- S in No. 221: PET-OMAD-S (machine-learned potential) cell volume per atom 16 Å^3/atom [lab value: S (Fddd): volume 26.15 Å³/atom (293 K, diffraction)]
- fcc Au: RPBE calculated band-gap energy 0.0 eV [lab value: band gap 0 eV (a metal, no gap)]
- TaWMo3As5 in No. 156: MS2 (remark: doubtful: it includes the strain energy of another functional's geometry) E_form -0.3 eV atom⁻¹
- B2Al3P4As in No. 160: DFT (r2SCAN) electron effective mass 0.38 m0